We ran r²SCAN on CaSc4Si3O13 [#173] and found that its r2SCAN-BTE κl ∥ a at room temperature is 3.11 W/(m K), its b-axis κl at room temperature obtained by solving the BTE with the r²SCAN functional is 3.11 W/(m K), its lattice thermal conductivity κL in the c direction at room temperature from the phonon BTE with the r2SCAN functional is 5.02 W/(m K), its phonon mean free path at 50% cumulative lattice thermal conductivity at room temperature (BTE, r2SCAN) is 28.8 nm, its isotropic average of the lattice thermal conductivity tensor at room temperature without isotopic disorder (phonon Boltzmann equation, r2SCAN meta-GGA) is 3.77 W/(m K) and its 4ph scattering rate Γ_4ph normalised by the total rate for heat-carrying modes at room temperature (BTE with r2SCAN force constants) is 7.1 %.

When the (112) facet of ZrTiCo [#62] (ISPIN = 1) is calculated with r²SCAN, the E_surf is 2.0 J m-2.

When Ge2Te3 [#162] is calculated with r2SCAN+rVV10, the formation energy is 0.0 eV/atom.

We ran r²SCAN on CaBi2Se4 [Pnma] and found that its net magnetization is 0.0 μ_B/atom.

When Sc2CdC [#194] is calculated with r²SCAN (remark: the magnetic order is undecided), the max. atomic moment is 0.10 Bohr magnetons, the saturation magnetization is 0.11 T and the unsigned degree of spin polarisation at EF is 13 %.

When the (103) facet of CuBe2GaSe4 [#82] is calculated with r²SCAN, the E_surf is 0.6 J m-2.

We ran r2SCAN+DMFT at 600 K with no U on the anions on TiTaN [#129] (double counting: following, bands: r2scan, kelvin: 600, wavelength: 5000) and found that its band gap in the paramagnetic state (DMFT optics) is 0.0 eV, its DMFT reflectance at 5000 nm is 89 %, its α(5000 nm) from DMFT is 35.8 per μm, its conductivity spectral weight from 0 to 0.5 eV in DMFT, normalised to its band-theory value is 95 %, its solar absorptance αs of a planar surface (DMFT) is 39.5 % and its daylight transmittance of a 10 nm film of the metal from dynamical mean-field theory is 28 %.

We ran r2SCAN+U, with HSE06's ε∞ on CrVO4-III and found that its ω_max(Γ) with LO–TO splitting is 1017 cm-1 and its static birefringence is 0.294.

When UCo [#199] is calculated with r²SCAN, the V/N is 15 Å3/atom. When UCo (I213) is measured, the volume is 16.05 Å³/atom (diffraction).

We ran r²SCAN on the (11-1) surface of CuIn5Se4S4 [C2] (remark: may be polar) and found that its E_surf is 0.5 J m-2.

When CdZn2Te3 [#9] is calculated with r²SCAN, the LTC in the direction of easiest heat flow at room temperature from the phonon Boltzmann equation at the r2SCAN level is 6.31 W/(m K).

We ran r2SCAN+rVV10 on the (0001) facet of magnetoplumbite-type CaAl12O19 (remark: may be polar) and found that its E_surf is 2.0 J m-2.

We ran Boltzmann equation in r2SCAN+U on Ti2VO4 [#43] (remark: without scattering by spins) and found that its ratio of κph along the most conductive direction to that along the least conductive (300 K, Boltzmann equation, r²SCAN+U) is 1.53, its lattice thermal conductivity along the least conductive direction at room temperature (BTE, r2SCAN+U) is 8.41 W/(m K) and its κl,avg (300 K, phonon BTE, r2SCAN+U) is 10.31 W/(m K).

We ran r2SCAN+rVV10 on the (210) facet of β-NaFeO2-type MgSiN2 and found that its E_surf is 2.4 J m-2.

We ran r²SCAN on wurtz-stannite Cu2MgSiS4 and found that its r2SCAN-BTE κl ∥ a at room temperature is 5.38 W/(m K), its b-axis κl at room temperature obtained by solving the BTE with the r²SCAN functional is 4.15 W/(m K), its lattice thermal conductivity κL in the c direction at room temperature from the phonon BTE with the r2SCAN functional is 4.99 W/(m K), its phonon mean free path at 50% cumulative lattice thermal conductivity at room temperature (BTE, r2SCAN) is 137.0 nm, its isotropic average of the lattice thermal conductivity tensor at room temperature without isotopic disorder (phonon Boltzmann equation, r2SCAN meta-GGA) is 4.87 W/(m K) and its 4ph scattering rate Γ_4ph normalised by the total rate for heat-carrying modes at room temperature (BTE with r2SCAN force constants) is 11.0 %.

We ran r2SCAN, for the best-conducting or the mean polarisation on BaPdGe2 [#63] (remark: above a zero of ε1 at 2.33 eV that is too damped to count) and found that its lowest plasmon energy (best-conducting or mean polarization) is 11.95 eV.